Crystal  Symmetry  System  measured  Theory  Result
cesium cobalt aluminum fluoride (Cs₃Co₂Al₄F₂₁)  C222₁, #20  -  -  a learned potential, harmonic, on a structure that the potential relaxed and DFT didn't  lowest Γ-point optical phonon frequency from a machine-learned potential (negative if imaginary) 26 cm⁻¹; highest zone-centre mode wavenumber from an ML force field neglecting LO/TO splitting 715 cm⁻¹; phonon ω_min over cell-doubling q (ML potential, < 0 if imaginary) -34 cm⁻¹; largest imaginary phonon frequency from a machine-learning potential (given as negative, 0 if none) -34 cm⁻¹; MLIP maximum phonon frequency 726 cm⁻¹
potassium strontium arsenide (KSrAs)  P6₃/mmc, #194  at: M  -  PET-MAD, harmonic (on a structure that the potential relaxed and DFT didn't)  lowest Γ-point optical phonon frequency from a machine-learned potential (negative if imaginary) 83 cm⁻¹; highest zone-centre mode wavenumber from an ML force field neglecting LO/TO splitting 158 cm⁻¹; phonon ω_min over cell-doubling q (ML potential, < 0 if imaginary) 27 cm⁻¹; largest imaginary phonon frequency from a machine-learning potential (given as negative, 0 if none) 0 cm⁻¹; MLIP maximum phonon frequency 183 cm⁻¹; MLIP-predicted mean phonon wavenumber 110 cm⁻¹
copper scandium selenide (Cu₃ScSe₃)  R3̄, #148  -  -  a learned potential, harmonic, on a structure that the potential relaxed and DFT didn't  lowest Γ-point optical phonon frequency from a machine-learned potential (negative if imaginary) 63 cm⁻¹; highest zone-centre mode wavenumber from an ML force field neglecting LO/TO splitting 235 cm⁻¹; phonon ω_min over cell-doubling q (ML potential, < 0 if imaginary) 47 cm⁻¹; largest imaginary phonon frequency from a machine-learning potential (given as negative, 0 if none) 0 cm⁻¹; MLIP maximum phonon frequency 297 cm⁻¹; MLIP-predicted mean phonon wavenumber 141 cm⁻¹
AsSe₃Tl₃  R3m, #160  -  -  a learned potential, harmonic, on a structure that the potential relaxed and DFT didn't  lowest Γ-point optical phonon frequency from a machine-learned potential (negative if imaginary) 24 cm⁻¹; highest zone-centre mode wavenumber from an ML force field neglecting LO/TO splitting 244 cm⁻¹; phonon ω_min over cell-doubling q (ML potential, < 0 if imaginary) 17 cm⁻¹; largest imaginary phonon frequency from a machine-learning potential (given as negative, 0 if none) 0 cm⁻¹; MLIP maximum phonon frequency 252 cm⁻¹; MLIP-predicted mean phonon wavenumber 91 cm⁻¹
SbTe₂Tl  P1̄, #2  -  -  a learned potential, harmonic, on a structure that the potential relaxed and DFT didn't  lowest Γ-point optical phonon frequency from a machine-learned potential (negative if imaginary) 14 cm⁻¹; highest zone-centre mode wavenumber from an ML force field neglecting LO/TO splitting 175 cm⁻¹; phonon ω_min over cell-doubling q (ML potential, < 0 if imaginary) 10 cm⁻¹; largest imaginary phonon frequency from a machine-learning potential (given as negative, 0 if none) 0 cm⁻¹; MLIP maximum phonon frequency 179 cm⁻¹; MLIP-predicted mean phonon wavenumber 78 cm⁻¹
lithium strontium aluminum arsenide (LiSrAlAs₂)  I4̄m2, #119  element: Sr  -  a learned potential, harmonic, on a structure that the potential relaxed and DFT didn't  lowest Γ-point optical phonon frequency from a machine-learned potential (negative if imaginary) 83 cm⁻¹; highest zone-centre mode wavenumber from an ML force field neglecting LO/TO splitting 435 cm⁻¹; phonon ω_min over cell-doubling q (ML potential, < 0 if imaginary) 37 cm⁻¹; largest imaginary phonon frequency from a machine-learning potential (given as negative, 0 if none) 0 cm⁻¹; MLIP maximum phonon frequency 473 cm⁻¹; MLIP-predicted mean phonon wavenumber 212 cm⁻¹
lithium thallium molybdenum oxide (LiTlMoO₄)  Cm, #8  -  -  PET-MAD, harmonic (on a structure that the potential relaxed and DFT didn't)  lowest Γ-point optical phonon frequency from a machine-learned potential (negative if imaginary) 44 cm⁻¹; highest zone-centre mode wavenumber from an ML force field neglecting LO/TO splitting 890 cm⁻¹; phonon ω_min over cell-doubling q (ML potential, < 0 if imaginary) 19 cm⁻¹; MLIP maximum phonon frequency 901 cm⁻¹
vanadium oxide (V₂O₅)  Cc, #9  -  V2O5 (Pmmn): highest zone-centre phonon 992 cm⁻¹ (Raman spectroscopy)  PET-MAD, harmonic (on a structure that the potential relaxed and DFT didn't)  lowest Γ-point optical phonon frequency from a machine-learned potential (negative if imaginary) 71 cm⁻¹; highest zone-centre mode wavenumber from an ML force field neglecting LO/TO splitting 1022 cm⁻¹; phonon ω_min over cell-doubling q (ML potential, < 0 if imaginary) 41 cm⁻¹; largest imaginary phonon frequency from a machine-learning potential (given as negative, 0 if none) 0 cm⁻¹; MLIP maximum phonon frequency 1039 cm⁻¹; MLIP-predicted mean phonon wavenumber 393 cm⁻¹
NaGa3P2S2  P-4m2  element: Na  -  PET-MAD, harmonic, on a structure that the potential relaxed and DFT didn't  lowest Γ-point optical phonon frequency from a machine-learned potential (negative if imaginary) 64 cm⁻¹; highest zone-centre mode wavenumber from an ML force field neglecting LO/TO splitting 390 cm⁻¹; phonon ω_min over cell-doubling q (ML potential, < 0 if imaginary) 14 cm⁻¹; largest imaginary phonon frequency from a machine-learning potential (given as negative, 0 if none) 0 cm⁻¹; MLIP maximum phonon frequency 404 cm⁻¹; MLIP-predicted mean phonon wavenumber 226 cm⁻¹
Ba3CoO3I2  P-6m2  -  -  PET-OMat, harmonic, on a structure that the potential relaxed and DFT didn't  lowest Γ-point optical phonon frequency from a machine-learned potential (negative if imaginary) 31 cm⁻¹; highest zone-centre mode wavenumber from an ML force field neglecting LO/TO splitting 437 cm⁻¹; phonon ω_min over cell-doubling q (ML potential, < 0 if imaginary) 16 cm⁻¹; largest imaginary phonon frequency from a machine-learning potential (given as negative, 0 if none) 0 cm⁻¹; MLIP maximum phonon frequency 450 cm⁻¹; MLIP-predicted mean phonon wavenumber 168 cm⁻¹
Rb3Co2O5  Ama2  -  -  a learned potential, harmonic, on a structure that the potential relaxed and DFT didn't  lowest Γ-point optical phonon frequency from a machine-learned potential (negative if imaginary) 25 cm⁻¹; highest zone-centre mode wavenumber from an ML force field neglecting LO/TO splitting 740 cm⁻¹; phonon ω_min over cell-doubling q (ML potential, < 0 if imaginary) -13 cm⁻¹; largest imaginary phonon frequency from a machine-learning potential (given as negative, 0 if none) -13 cm⁻¹; MLIP maximum phonon frequency 740 cm⁻¹
zinc manganese iron oxide (ZnMn₄Fe₂O₇)  C2/m, #12  element: Fe  -  PET-OMat, harmonic, on a structure that the potential relaxed and DFT didn't  lowest Γ-point optical phonon frequency from a machine-learned potential (negative if imaginary) 109 cm⁻¹; highest zone-centre mode wavenumber from an ML force field neglecting LO/TO splitting 479 cm⁻¹; phonon ω_min over cell-doubling q (ML potential, < 0 if imaginary) 77 cm⁻¹; largest imaginary phonon frequency from a machine-learning potential (given as negative, 0 if none) 0 cm⁻¹; MLIP maximum phonon frequency 536 cm⁻¹; MLIP-predicted mean phonon wavenumber 259 cm⁻¹
cadmium gallium antimonide (Cd₃GaSb₃)  P2₁/c, #14  -  -  PET-MAD, harmonic, on a structure that the potential relaxed and DFT didn't  lowest Γ-point optical phonon frequency from a machine-learned potential (negative if imaginary) 24 cm⁻¹; highest zone-centre mode wavenumber from an ML force field neglecting LO/TO splitting 208 cm⁻¹; phonon ω_min over cell-doubling q (ML potential, < 0 if imaginary) 16 cm⁻¹; largest imaginary phonon frequency from a machine-learning potential (given as negative, 0 if none) 0 cm⁻¹; MLIP maximum phonon frequency 208 cm⁻¹; MLIP-predicted mean phonon wavenumber 104 cm⁻¹
CsH₂P  P2₁/m, #11  -  -  a learned potential, harmonic, on a structure that the potential relaxed and DFT didn't  lowest Γ-point optical phonon frequency from a machine-learned potential (negative if imaginary) 28 cm⁻¹; highest zone-centre mode wavenumber from an ML force field neglecting LO/TO splitting 2338 cm⁻¹; phonon ω_min over cell-doubling q (ML potential, < 0 if imaginary) 18 cm⁻¹; largest imaginary phonon frequency from a machine-learning potential (given as negative, 0 if none) 0 cm⁻¹; MLIP maximum phonon frequency 2348 cm⁻¹; MLIP-predicted mean phonon wavenumber 586 cm⁻¹
rubidium lithium magnesium iodide (RbLiMgI₄)  I4̄, #82  element: Li  -  a learned potential, harmonic, on a structure that the potential relaxed and DFT didn't  lowest Γ-point optical phonon frequency from a machine-learned potential (negative if imaginary) 34 cm⁻¹; highest zone-centre mode wavenumber from an ML force field neglecting LO/TO splitting 281 cm⁻¹; phonon ω_min over cell-doubling q (ML potential, < 0 if imaginary) 24 cm⁻¹; largest imaginary phonon frequency from a machine-learning potential (given as negative, 0 if none) 0 cm⁻¹; MLIP maximum phonon frequency 310 cm⁻¹; MLIP-predicted mean phonon wavenumber 114 cm⁻¹
yttrium copper sulfide (YCuS₂)  P2₁/c, #14  -  -  a learned potential, harmonic, on a structure that the potential relaxed and DFT didn't  lowest Γ-point optical phonon frequency from a machine-learned potential (negative if imaginary) 65 cm⁻¹; highest zone-centre mode wavenumber from an ML force field neglecting LO/TO splitting 332 cm⁻¹; phonon ω_min over cell-doubling q (ML potential, < 0 if imaginary) 58 cm⁻¹; largest imaginary phonon frequency from a machine-learning potential (given as negative, 0 if none) 0 cm⁻¹; MLIP maximum phonon frequency 356 cm⁻¹; MLIP-predicted mean phonon wavenumber 195 cm⁻¹
strontium nickel oxide (Sr₄Ni₁₁O₂₅)  P1̄, #2  element: Ni  -  a learned potential, harmonic, on a structure that the potential relaxed and DFT didn't  lowest Γ-point optical phonon frequency from a machine-learned potential (negative if imaginary) 26 cm⁻¹; highest zone-centre mode wavenumber from an ML force field neglecting LO/TO splitting 717 cm⁻¹; phonon ω_min over cell-doubling q (ML potential, < 0 if imaginary) 13 cm⁻¹; largest imaginary phonon frequency from a machine-learning potential (given as negative, 0 if none) 0 cm⁻¹; MLIP maximum phonon frequency 717 cm⁻¹; MLIP-predicted mean phonon wavenumber 414 cm⁻¹
strontium nickel nitride (SrNiN)  Cmcm, #63  -  -  PET-OMat, harmonic (on a structure that the potential relaxed and DFT didn't)  lowest Γ-point optical phonon frequency from a machine-learned potential (negative if imaginary) 86 cm⁻¹; highest zone-centre mode wavenumber from an ML force field neglecting LO/TO splitting 607 cm⁻¹; phonon ω_min over cell-doubling q (ML potential, < 0 if imaginary) 58 cm⁻¹; largest imaginary phonon frequency from a machine-learning potential (given as negative, 0 if none) 0 cm⁻¹; MLIP maximum phonon frequency 627 cm⁻¹; MLIP-predicted mean phonon wavenumber 246 cm⁻¹
BrFeO  Pmmn, #59  -  -  PET-OMat, harmonic (on a structure that the potential relaxed and DFT didn't)  lowest Γ-point optical phonon frequency from a machine-learned potential (negative if imaginary) 58 cm⁻¹; highest zone-centre mode wavenumber from an ML force field neglecting LO/TO splitting 597 cm⁻¹; phonon ω_min over cell-doubling q (ML potential, < 0 if imaginary) 16 cm⁻¹; largest imaginary phonon frequency from a machine-learning potential (given as negative, 0 if none) 0 cm⁻¹; MLIP maximum phonon frequency 597 cm⁻¹; MLIP-predicted mean phonon wavenumber 240 cm⁻¹
Fe2V4O13  P4/m  -  -  PET-OMat, harmonic (on a structure that the potential relaxed and DFT didn't)  lowest Γ-point optical phonon frequency from a machine-learned potential (negative if imaginary) 23 cm⁻¹; highest zone-centre mode wavenumber from an ML force field neglecting LO/TO splitting 1025 cm⁻¹; phonon ω_min over cell-doubling q (ML potential, < 0 if imaginary) -28 cm⁻¹; largest imaginary phonon frequency from a machine-learning potential (given as negative, 0 if none) -28 cm⁻¹; MLIP maximum phonon frequency 1170 cm⁻¹
BaFeCu5As2  P4/mmm  -  -  PET-OMat, harmonic (on a structure that the potential relaxed and DFT didn't)  lowest Γ-point optical phonon frequency from a machine-learned potential (negative if imaginary) -23 cm⁻¹; highest zone-centre mode wavenumber from an ML force field neglecting LO/TO splitting 266 cm⁻¹; phonon ω_min over cell-doubling q (ML potential, < 0 if imaginary) -25 cm⁻¹; largest imaginary phonon frequency from a machine-learning potential (given as negative, 0 if none) -25 cm⁻¹; MLIP maximum phonon frequency 286 cm⁻¹
potassium palladium bromide (KPd₂Br₅)  Fdd2, #43  -  -  a learned potential, harmonic, on a structure that the potential relaxed and DFT didn't  lowest Γ-point optical phonon frequency from a machine-learned potential (negative if imaginary) 27 cm⁻¹; highest zone-centre mode wavenumber from an ML force field neglecting LO/TO splitting 272 cm⁻¹; phonon ω_min over cell-doubling q (ML potential, < 0 if imaginary) 17 cm⁻¹; largest imaginary phonon frequency from a machine-learning potential (given as negative, 0 if none) 0 cm⁻¹; MLIP maximum phonon frequency 276 cm⁻¹; MLIP-predicted mean phonon wavenumber 128 cm⁻¹
zavaritskite (BiFO)  P4/nmm, #129  element: Bi  -  a learned potential, harmonic, on a structure that the potential relaxed and DFT didn't  lowest Γ-point optical phonon frequency from a machine-learned potential (negative if imaginary) -38 cm⁻¹; highest zone-centre mode wavenumber from an ML force field neglecting LO/TO splitting 547 cm⁻¹; phonon ω_min over cell-doubling q (ML potential, < 0 if imaginary) -44 cm⁻¹; largest imaginary phonon frequency from a machine-learning potential (given as negative, 0 if none) -44 cm⁻¹; MLIP maximum phonon frequency 598 cm⁻¹
NaHg4F5  P4/nmm  -  -  PET-MAD, harmonic (on a structure that the potential relaxed and DFT didn't)  lowest Γ-point optical phonon frequency from a machine-learned potential (negative if imaginary) -33 cm⁻¹; highest zone-centre mode wavenumber from an ML force field neglecting LO/TO splitting 421 cm⁻¹; phonon ω_min over cell-doubling q (ML potential, < 0 if imaginary) -34 cm⁻¹; largest imaginary phonon frequency from a machine-learning potential (given as negative, 0 if none) -34 cm⁻¹; MLIP maximum phonon frequency 421 cm⁻¹
thallium nickel cobalt selenide (TlNiCoSe₂)  I4̄m2, #119  -  -  a learned potential, harmonic, on a structure that the potential relaxed and DFT didn't  lowest Γ-point optical phonon frequency from a machine-learned potential (negative if imaginary) 49 cm⁻¹; highest zone-centre mode wavenumber from an ML force field neglecting LO/TO splitting 240 cm⁻¹; phonon ω_min over cell-doubling q (ML potential, < 0 if imaginary) 31 cm⁻¹; largest imaginary phonon frequency from a machine-learning potential (given as negative, 0 if none) 0 cm⁻¹; MLIP maximum phonon frequency 246 cm⁻¹; MLIP-predicted mean phonon wavenumber 133 cm⁻¹
rubidium chromium hafnium fluoride (RbCrHfF₇)  Cmcm, #63  -  -  PET-OMat, harmonic (on a structure that the potential relaxed and DFT didn't)  lowest Γ-point optical phonon frequency from a machine-learned potential (negative if imaginary) -32 cm⁻¹; highest zone-centre mode wavenumber from an ML force field neglecting LO/TO splitting 583 cm⁻¹; phonon ω_min over cell-doubling q (ML potential, < 0 if imaginary) -39 cm⁻¹; largest imaginary phonon frequency from a machine-learning potential (given as negative, 0 if none) -39 cm⁻¹; MLIP maximum phonon frequency 601 cm⁻¹
F₃O₃PTi  P1̄, #2  -  -  a learned potential, harmonic, on a structure that the potential relaxed and DFT didn't  lowest Γ-point optical phonon frequency from a machine-learned potential (negative if imaginary) 12 cm⁻¹; highest zone-centre mode wavenumber from an ML force field neglecting LO/TO splitting 1251 cm⁻¹; phonon ω_min over cell-doubling q (ML potential, < 0 if imaginary) 5 cm⁻¹; largest imaginary phonon frequency from a machine-learning potential (given as negative, 0 if none) 0 cm⁻¹; MLIP maximum phonon frequency 1359 cm⁻¹; MLIP-predicted mean phonon wavenumber 451 cm⁻¹
sodalite-type O₂Si  -  -  O2Si (P42/mnm): highest zone-centre phonon 966.2 cm⁻¹ (Raman)  PET-MAD, harmonic (on a structure that the potential relaxed and DFT didn't)  lowest Γ-point optical phonon frequency from a machine-learned potential (negative if imaginary) -63 cm⁻¹; highest zone-centre mode wavenumber from an ML force field neglecting LO/TO splitting 1185 cm⁻¹; phonon ω_min over cell-doubling q (ML potential, < 0 if imaginary) -47 cm⁻¹; largest imaginary phonon frequency from a machine-learning potential (given as negative, 0 if none) -63 cm⁻¹; MLIP maximum phonon frequency 1219 cm⁻¹
vacancy-ordered double perovskite Cl₆Cs₂Zr  -  -  -  PET-MAD, harmonic (on a structure that the potential relaxed and DFT didn't)  lowest Γ-point optical phonon frequency from a machine-learned potential (negative if imaginary) 45 cm⁻¹; highest zone-centre mode wavenumber from an ML force field neglecting LO/TO splitting 318 cm⁻¹; phonon ω_min over cell-doubling q (ML potential, < 0 if imaginary) 22 cm⁻¹; largest imaginary phonon frequency from a machine-learning potential (given as negative, 0 if none) 0 cm⁻¹; MLIP maximum phonon frequency 338 cm⁻¹; MLIP-predicted mean phonon wavenumber 133 cm⁻¹
uranium aluminum silicide (UAlSi)  P6/mmm, #191  -  -  PET-OMat, harmonic, on a structure that the potential relaxed and DFT didn't  lowest Γ-point optical phonon frequency from a machine-learned potential (negative if imaginary) 101 cm⁻¹; highest zone-centre mode wavenumber from an ML force field neglecting LO/TO splitting 456 cm⁻¹; phonon ω_min over cell-doubling q (ML potential, < 0 if imaginary) 43 cm⁻¹; largest imaginary phonon frequency from a machine-learning potential (given as negative, 0 if none) 0 cm⁻¹; MLIP maximum phonon frequency 469 cm⁻¹; MLIP-predicted mean phonon wavenumber 206 cm⁻¹
H₃KO₅S  P2₁/c, #14  -  -  a learned potential, harmonic, on a structure that the potential relaxed and DFT didn't  lowest Γ-point optical phonon frequency from a machine-learned potential (negative if imaginary) -28 cm⁻¹; highest zone-centre mode wavenumber from an ML force field neglecting LO/TO splitting 3047 cm⁻¹; phonon ω_min over cell-doubling q (ML potential, < 0 if imaginary) -14 cm⁻¹; largest imaginary phonon frequency from a machine-learning potential (given as negative, 0 if none) -28 cm⁻¹; MLIP maximum phonon frequency 3070 cm⁻¹
Ba2ThP2S  P-3m1  -  -  PET-MAD, harmonic (on a structure that the potential relaxed and DFT didn't)  lowest Γ-point optical phonon frequency from a machine-learned potential (negative if imaginary) 59 cm⁻¹; highest zone-centre mode wavenumber from an ML force field neglecting LO/TO splitting 266 cm⁻¹; phonon ω_min over cell-doubling q (ML potential, < 0 if imaginary) 33 cm⁻¹; largest imaginary phonon frequency from a machine-learning potential (given as negative, 0 if none) 0 cm⁻¹; MLIP maximum phonon frequency 266 cm⁻¹; MLIP-predicted mean phonon wavenumber 142 cm⁻¹